Computed values

We ran DFT-LDA on Nb$_{4}$AlC$_{3}$ (No. 194) and found that its lattice constant a is 3.106 Å and its lattice constant c is 23.965 Å. Experimentally, Nb4AlC3 (P63/mmc) has a = 3.12, c = 24.12 Å (MAX phase).
When Mg3Al2Si3O12 (Ia-3d) is calculated with revTPSS, the formation energy is -2.9 eV/atom. Experiment gives it a formation enthalpy of -3.2578 eV/atom (pyrope, 298 K).
When monoclinic violet tungsten oxide is calculated with r2SCAN+D3, the magnetic moment is 0.0 μB/atom.
When layered perovskite Sr2RuO4 (I4/mmm) is calculated with B3LYP, the computed band gap is 1.9 eV.
When lacunar spinel GaV$_{4}$Se$_{8}$ (No. 216) is calculated with BEEF-vdW, the magnetic moment is 0.4 μB/atom. As measured, GaV4Se8 (rhombohedral lacunar spinel, R3m) has a saturation moment per atom of 0.06462 μB (single crystal, in a saturating field, SQUID magnetometry).
When dicalcium cuprate (No. 71) is calculated with GGA-PBEsol, the spin moment of Cu is 0.21 μB. As measured, it has an ordered moment of 0.09 μB (quasi one-dimensional corner-sharing Cu-O chain structure, single crystal, for Cu, zero-field muon spin relaxation).
We ran LAK on indium(III) chloride (No. 12) and found that its lattice constant a is 6.538 Å, its lattice constant b is 11.267 Å, its lattice constant c is 6.269 Å and its cell angle β is 109.81 degrees. In experiments on InCl3 (C2/m), a = 6.415, b = 11.09, c = 6.292 Å (229.99 K, X-ray diffraction, on the paper's own axes).
We ran optB88-vdW on ytterbium phosphide (No. 225) and found that its formation energy is -1.3 eV/atom.
When L10 PtHg is calculated with vdW-DF2, the volume is 21 Å³/atom. In experiments on PtHg (P4/mmm), the volume is 16.88 Å³/atom (diffraction).
We ran B3LYP on K$_{3}$Cr$_{2}$P$_{3}$S$_{12}$ (No. 14) (geometry optimized at the r²SCAN+rVV10 level) and found that its computed band gap is 3.5 eV.
When B1 sodium fluoride is calculated with rev-vdW-DF2, the bulk modulus is 48 GPa. Experimentally, NaF (Fm-3m) has a bulk modulus of 46.5 GPa (ultrasonic).
We ran PBE+D3 on Zr5Ge3 (P63/mcm) and found that its magnetic moment is 0.0 μB/atom.
We ran HSE06 hybrid DFT on chalcopyrite-type zinc silicon phosphide and found that its electronic permittivity is 8.86. Experimentally, it has an electronic permittivity of 9.26 (in the basal plane, 300 K, infrared reflectivity).
When MnNi (No. 123) is calculated with OFR2, the spin moment of Mn is 3.17 μB and the spin moment of Ni is 0.00 μB. Experimentally, MnNi (L1_0, P4/mmm) has an ordered moment of 3.8 μB (for Mn).
When tin selenohypodiphosphate (No. 14) is calculated with r2SCAN+rVV10, corrected for spin-orbit coupling, the formation energy is -0.3 eV/atom.
When manganese phosphorus trisulfide (No. 12) is calculated with BLYP (remark: it relaxed far from the starting structure), the computed least direct gap is 1.43 eV. When MnPS3 (C2/m) is measured, the optical gap is 2.94 eV (with localised transitions between d levels at lower energies, at 5 K).
We ran optB88-vdW on B2 PdAl (No. 221) and found that its volume is 15 Å³/atom.
When L12 ScPt$_{3}$ (No. 221) is calculated with PBE+D3, the volume is 16 Å³/atom. Experimentally, ScPt3 (Pm-3m) has a volume of 15.45 Å³/atom (diffraction).
We ran GGA-PBE on molybdenum tribromide (No. 59) and found that its spin moment of Mo is 1.60 μB.
When pyrite-type zinc disulfide is calculated with r2SCAN meta-GGA, the volume is 18 Å³/atom.
When rocksalt potassium chloride (No. 225) (using r2SCAN+D4 cell and atomic positions) is calculated with r2SCAN meta-GGA, the electronic permittivity is 2.26. As measured, it has an electronic permittivity of 2.2 (sylvite, above 10^12 Hz).
We ran revTPSS on NaCl-type potassium bromide and found that its TO phonon at Γ is 103 cm⁻¹. Experimentally, it has a zone-centre TO phonon of 113 cm⁻¹ (infrared reflectivity oscillator fit).
We ran HSE06 hybrid DFT on hexagonal La2O2S (P-3m1) and found that its computed least direct gap is 4.41 eV.
When garnet-type Co$_{3}$Al$_{2}$Si$_{3}$O$_{12}$ is calculated with HSEsol, the volume is 9 Å³/atom. Measurements on Co3Al2Si3O12 (Ia-3d) find a volume of 9.41 Å³/atom (diffraction).